Simulation summary

According to r²SCAN, Y4CSe3 (space group Cmmm) has a second-order elastic constant C44 of 49.4 GPa, a second-order elastic constant C55 of 86.1 GPa and a second-order elastic constant C66 of 45.9 GPa.

At the r²SCAN level, W2Mo5Cr (space group P2/m, No. 10) shows a N(E_F) including spin-orbit coupling of 0.43 per eV per atom.

In experiments on RbVO(PO4) (P212121), the volume is 15.62 Å³/atom (296 K, diffraction). At the r2SCAN+U level, rubidium vanadyl phosphate (space group P212121, No. 19) shows an average volume per atom of 15.7 Å3/atom.

At the r²SCAN level, La2Cu3Ag (space group Fmmm, No. 69) shows a formation energy per atom of -0.20 eV atom⁻¹.

At the r2SCAN+rVV10 level, Ba2MnSe3 (space group Cmcm, No. 63) (remark: elastically unstable) shows a density of 4.87 g/cm³.

At the r²SCAN level, Ti4CAs2 (space group Pbam) shows an electron occupation of the 3d subshell per titanium atom of 2.9, an occupied Ti 3d band center relative to the Fermi level of -2.27 eV, an electron occupation of the 2p subshell per carbon atom of 3.4, an occupied C 2p band center relative to the Fermi level of -3.67 eV, an electron occupation of the 4s subshell per arsenic atom of 1.6 and an occupied As 4s band center relative to the Fermi level of -11.74 eV.

At the r²SCAN level, AlAsO4 (space group I-4) shows a mean Bader atomic volume of aluminum of 3.6 Å^3, a mean Bader atomic volume of arsenic of 7.6 Å^3 and a mean Bader atomic volume of oxygen of 19.6 Å^3.

At the r²SCAN level, Ti3Mo2Ga (space group P4/mmm, No. 123) (remark: metallic, and in good metals electrons carry most of the heat) shows a B/G of 4.11, a P-wave velocity V_P of 5.41 km s⁻¹, a shear sound velocity of 2.32 km s⁻¹, a Debye-averaged speed of sound of 2.62 km s⁻¹, a Debye temp. of 311 K and an amorphous limit of the lattice thermal conductivity of 0.89 W m-1 K-1.

According to r²SCAN, RbBe2PuF8 (space group R32, No. 155) has an energy above the convex hull of 78 meV per atom, a cohesive energy of 5.16 eV atom⁻¹, a density of 4.59 g/cm³ and a ΔE_f with SOC of -3.579 eV atom⁻¹.

Experimentally, PrRuSi2 (P21/m) has a volume of 18.32 Å³/atom (diffraction). According to r²SCAN, PrRuSi2 (space group P21/m) has an average volume per atom of 18.7 Å3/atom.

At the r2SCAN+rVV10 level, Li2SnSe3 (space group Cc, No. 9) shows a conduction-band effective mass of 0.38 m0.

According to r²SCAN, La2IrAl3 (space group P63/mmc, No. 194) has a free-carrier plasma energy without interband screening of 2.56 eV, a minimum Drude plasma frequency over polarization directions of 2.15 eV, a lowest plasmon energy of 13.58 eV, a percentage of solar radiation absorbed by an opaque slab of 45 %, a visible transmittance T_vis at a film thickness of 10 nm of 17 % and a spectral width of the hyperbolic regime of 0.00 eV.

According to r2SCAN+rVV10, IrPCl2 (space group P3m1, No. 156) has an average volume per atom of 20.0 Å3/atom.

At the r²SCAN level, La6RhIrIn2 (space group R-3, No. 148) shows a mean Bader atomic volume of lanthanum of 27.7 Å^3, a mean Bader atomic volume of rhodium of 29.5 Å^3, a mean Bader atomic volume of iridium of 31.9 Å^3 and a mean Bader atomic volume of indium of 52.6 Å^3.

According to r²SCAN, Cs2BeO2 (space group C2/m, No. 12) has an energy above the convex hull of 0.0 meV per atom, a cohesive energy of 4.12 eV atom⁻¹ and a density of 4.43 g/cm³.

According to r²SCAN, Sr2MnZn3Ge4 (space group P-4m2, No. 115) has a second-order elastic constant C11 of 112 GPa, a second-order elastic constant C12 of 46.1 GPa, a second-order elastic constant C13 of 36.2 GPa, a second-order elastic constant C33 of 126 GPa, a second-order elastic constant C44 of 49.8 GPa and a second-order elastic constant C66 of 36.6 GPa.